r2SCAN+rVV10 gives GeIr2O7 (P42/mnm) (remark: the magnetic order is undecided) a maximum local moment m<sub>max</sub> of 0.11 μB, a net magnetization of 0.03 T and an unsigned degree of spin polarisation at E<sub>F</sub> of 68 %.
r2SCAN predicts that Hf4MnAlB4 (P-6m2) (remark: the magnetic order is undecided) has a maximum local moment m<sub>max</sub> of 3.97 μB, a net magnetization of 0.00 T, an unsigned degree of spin polarisation at E<sub>F</sub> of 0.00 % and an energy change from FM to the most stable non-FM ordering of -1 meV per magnetic atom.
r2SCAN+U+rVV10 gives MgCr(CO<sub>3</sub>)<sub>2</sub> (C2, #5) a maximum local moment m<sub>max</sub> of 3.15 μB, a net magnetization of 0.00 T and an energy change from FM to the most stable non-FM ordering of -1 meV per magnetic atom.
r2SCAN gives Sc2Mg3Co3 (R-3m) (remark: the magnetic order is undecided) a maximum local moment m<sub>max</sub> of 1.68 μB, a net magnetization of 0.31 T, an unsigned degree of spin polarisation at E<sub>F</sub> of 25 % and an energy change from FM to the most stable non-FM ordering of 2 meV per magnetic atom.
r2SCAN gives V<sub>4</sub>PtGa<sub>3</sub> (P-4m2, #115) a maximum local moment m<sub>max</sub> of 1.28 μB, a net magnetization of 0.00 T, an unsigned degree of spin polarisation at E<sub>F</sub> of 0.00 % and an energy change from FM to the most stable non-FM ordering of -85 meV per magnetic atom.
r2SCAN gives CuCr<sub>4</sub>VOS<sub>7</sub> (R3m, #160) a maximum local moment m<sub>max</sub> of 2.78 μB, a net magnetization of 0.67 T and an energy change from FM to the most stable non-FM ordering of 22 meV per magnetic atom.
r2SCAN+U+rVV10 predicts that Bi2VO4 (P21/c) (remark: the magnetic order is undecided) has a maximum local moment m<sub>max</sub> of 1.48 μB, a net magnetization of 0.00 T, an unsigned degree of spin polarisation at E<sub>F</sub> of 0.00 % and an energy change from FM to the most stable non-FM ordering of -1 meV per magnetic atom.
r2SCAN predicts that Ce3EuErN5 (C2/m) (remark: 4f moments left out) has a maximum local moment m<sub>max</sub> of 6.45 μB, a net magnetization of 0.62 T, an unsigned degree of spin polarisation at E<sub>F</sub> of 83 % and an energy change from FM to the most stable non-FM ordering of 5 meV per magnetic atom.
PBEsol gives MnFeB<sub>2</sub> (Pmmn, #59) (remark: the magnetic order is undecided) a maximum local moment m<sub>max</sub> of 1.44 μB, a net magnetization of 1.00 T, an unsigned degree of spin polarisation at E<sub>F</sub> of 32 % and an energy change from FM to the most stable non-FM ordering of 2 meV per magnetic atom. Experimentally, MnFeB2 (alloy, Pnma) has a saturation moment per atom of 0.6816 μB (magnetometry).
r2SCAN gives Fe<sub>2</sub>BeSi (I4/mmm, #139) a maximum local moment m<sub>max</sub> of 1.56 μB, a net magnetization of 0.00 T, an unsigned degree of spin polarisation at E<sub>F</sub> of 0.00 % and an energy change from FM to the most stable non-FM ordering of -32.8 meV per magnetic atom.
HSE06 gives BaCuO2 (Pnma) a maximum local moment m<sub>max</sub> of 0.64 μB, a net magnetization of 0.00 T and an energy change from FM to the most stable non-FM ordering of -1 meV per magnetic atom.
HSE06+D3 predicts that CoGa<sub>2</sub>VTe<sub>6</sub> (P-3m1, #164) (remark: the magnetic order is undecided) has a maximum local moment m<sub>max</sub> of 2.55 μB, a net magnetization of 0.13 T and an energy change from FM to the most stable non-FM ordering of 81 meV per magnetic atom.
r2SCAN+U predicts that Cu2VO3 (P-1) has a maximum local moment m<sub>max</sub> of 1.42 μB, a net magnetization of 0.00 T and an energy change from FM to the most stable non-FM ordering of -37 meV per magnetic atom.
r2SCAN predicts that Co<sub>3</sub>IrPt<sub>2</sub> (P4/mmm, #123) has a maximum local moment m<sub>max</sub> of 2.24 μB, a net magnetization of 1.17 T, an unsigned degree of spin polarisation at E<sub>F</sub> of 50 % and an energy change from FM to the most stable non-FM ordering of 7 meV per magnetic atom.
r2SCAN+U gives Ni<sub>5</sub>GeO<sub>4</sub>(BO<sub>3</sub>)<sub>2</sub> (P2<sub>1</sub>/c, #14) a maximum local moment m<sub>max</sub> of 1.69 μB, a net magnetization of 0.00 T and an energy change from FM to the most stable non-FM ordering of -24.5 meV per magnetic atom.
r2SCAN gives HfFeCu<sub>2</sub> (R3m, #160) (remark: the magnetic order is undecided) a maximum local moment m<sub>max</sub> of 2.30 μB, a net magnetization of 0.00 T, an unsigned degree of spin polarisation at E<sub>F</sub> of 0.00 % and an energy change from FM to the most stable non-FM ordering of -2 meV per magnetic atom.
r2SCAN+U gives sodium manganese dioxide (NaMnO<sub>2</sub>) (Pmmn, #59) a maximum local moment m<sub>max</sub> of 3.31 μB, a net magnetization of 0.00 T and an energy change from FM to the most stable non-FM ordering of -75 meV per magnetic atom. Measurements on NaMnO2 (C2/m) find an ordered moment of 2.92 μB (for Mn, neutron powder diffraction).
r2SCAN predicts that Co<sub>2</sub>Sn<sub>2</sub>Ge (P-3m1, #164) (remark: the magnetic order is undecided) has a maximum local moment m<sub>max</sub> of 0.17 μB, a net magnetization of 0.00 T, an unsigned degree of spin polarisation at E<sub>F</sub> of 0.00 % and an energy change from FM to the most stable non-FM ordering of 0.0 meV per magnetic atom.
r2SCAN gives Sr<sub>3</sub>YFeN<sub>4</sub> (P2<sub>1</sub>/c, #14) a maximum local moment m<sub>max</sub> of 1.79 μB, a net magnetization of 0.00 T and an energy change from FM to the most stable non-FM ordering of -2 meV per magnetic atom.
r2SCAN gives Mn<sub>2</sub>Au<sub>3</sub>Si (P2<sub>1</sub>/m, #11) a maximum local moment m<sub>max</sub> of 4.14 μB, a net magnetization of 0.97 T, an unsigned degree of spin polarisation at E<sub>F</sub> of 1 % and an energy change from FM to the most stable non-FM ordering of 42 meV per magnetic atom.
r2SCAN predicts that yttrium thorium manganese carbide (YTh2MnC3) (#123) (remark: the magnetic order is undecided) has a maximum local moment m<sub>max</sub> of 3.02 μB, a net magnetization of 0.00 T, an unsigned degree of spin polarisation at E<sub>F</sub> of 0.00 % and an energy change from FM to the most stable non-FM ordering of -1 meV per magnetic atom.
r2SCAN+U predicts that Na<sub>11</sub>Cu<sub>7</sub>O<sub>12</sub> (Cm, #8) has a maximum local moment m<sub>max</sub> of 0.62 μB, a net magnetization of 0.00 T and an energy change from FM to the most stable non-FM ordering of -5 meV per magnetic atom.
r2SCAN gives sodium cobalt selenide (NaCo2Se2) (#139) a maximum local moment m<sub>max</sub> of 2.19 μB, a net magnetization of 0.00 T, an unsigned degree of spin polarisation at E<sub>F</sub> of 0.00 % and an energy change from FM to the most stable non-FM ordering of -8 meV per magnetic atom.
r2SCAN gives W5Si3-type Cr<sub>5</sub>Si<sub>3</sub> a maximum local moment m<sub>max</sub> of 2.34 μB, a net magnetization of 0.00 T, an unsigned degree of spin polarisation at E<sub>F</sub> of 0.00 % and an energy change from FM to the most stable non-FM ordering of -91 meV per magnetic atom.